DFT (PBEsol) predicts that SiCO4 (space group P2) (+4.5% biaxial strain in the (001) plane) has a theoretical bandgap energy of 5.91 eV.
GFN1-xTB (tight binding) predicts that AlB₅N₆ (space group Amm2, orthorhombic) (remark: doubtful: it relaxed to a cell whose proportions differ from the given one's by over 8%) has a theoretical bandgap energy of 1.00 eV.
revTPSS gives AsIn₂N (space group Cm, monoclinic) a theoretical bandgap energy of 0.00 eV.
HSE06@PBE gives Al₂O₆SrZr (space group P4/mmm, tetragonal) (at 9 GPa) a theoretical bandgap energy of 3.70 eV.
LAK predicts that SrZrPd2Bi2 (space group R3m) (remark: doubtful: the gap is so narrow that the bands may be crossed or inverted) has a theoretical bandgap energy of 0.09 eV.
PBE0@PBE gives tetragonal GeO₂ a theoretical bandgap energy of 4.17 eV. Experimentally, it has an optical gap of 5.35 eV (rutile, direct-allowed transition).
PBE0@PBE gives HgMgS₂ (space group P3m1, trigonal) a theoretical bandgap energy of 2.36 eV.
HSE06@PBE gives cubic AlF₃ a theoretical bandgap energy of 10.07 eV. Experimentally, AlF3 (R-3c) has a band gap of 11.0 eV (approximate value).
GW (G₀W₀@LDA) predicts that Cl₃K₂Na (space group P3̄m1, trigonal) (-0.75% biaxial strain in the (0001) plane) has a theoretical bandgap energy of 8.08 eV.
DFT (PBEsol) gives GeRb₈S₈Sn (space group F4̄3m, cubic) (+1% uniaxial strain along [001]) a theoretical bandgap energy of 2.02 eV.
vdW-DF predicts that CoCu₃ (space group Cmme, orthorhombic) has a theoretical bandgap energy of 0.00 eV.
GW (G₀W₀@PBE) predicts that zincblende InP (space group F4̄3m, cubic) has a theoretical bandgap energy of 1.37 eV. Measurements on it find a band gap of 1.35 eV (cubic (-43m)).
TPSS predicts that NiPdZn₂ (space group P4/mmm, tetragonal) has a theoretical bandgap energy of 0.00 eV.
DFT (PBEsol) gives L12 FeNi₃ (space group Pm3̄m, cubic) (at 5 GPa) a theoretical bandgap energy of 0.00 eV.
DFT (PBEsol) gives Ca₂CuGe (space group Amm2, orthorhombic) (on the lattice of Ca2AgGe) a theoretical bandgap energy of 0.00 eV.
DFT (r2SCAN) gives NV₄ (space group Pm3̄m, cubic) a theoretical bandgap energy of 0.00 eV.
WC predicts that Cd2SSe (space group P-4m2) has a theoretical bandgap energy of 0.65 eV.
GLLB-SC predicts that cubic O₃PbTi (space group Pm3̄m, cubic) has a theoretical bandgap energy of 3.04 eV.
HSE03 predicts that Sr-åkermanite (MgO₇Si₂Sr₂) has a theoretical bandgap energy of 6.04 eV. Measurements on it find an optical gap of 7.0 eV (roughly, between 10 K and room temperature, from the excitation spectra of Eu²⁺).
PBE0 predicts that Ge₃Se₄Sn (space group Pm, monoclinic) (+3% biaxial strain in the (001) plane, other dimensions held) has a theoretical bandgap energy of 2.00 eV.
DFT (LDA) gives NiAs-type CrTe (-3% biaxial strain in the (0001) plane, other dimensions held) a theoretical bandgap energy of 0.00 eV. Experimentally, unstrained CrTe (B8_1 (NiAs type), P63/mmc) has a band gap of 0 eV (metallic, no gap).
hybrid DFT (HSE06) predicts that 2H-AlP has a theoretical bandgap energy of 2.75 eV. Measurements on AlP (sphalerite, F-43m) find a band gap of 2.5 eV (298 K).
PBEsol+D3 predicts that NaNO2 (space group Imm2) (+1% uniaxial strain along [010]) has a theoretical bandgap energy of 2.30 eV. Experiment gives unstrained NaNO2 (Imm2) an optical gap of 3.14 eV (293 K).
hybrid DFT (HSE06) predicts that AsBaLi (space group P6̄m2, hexagonal) (-2.4% biaxial strain in the (0001) plane) has a theoretical bandgap energy of 1.15 eV.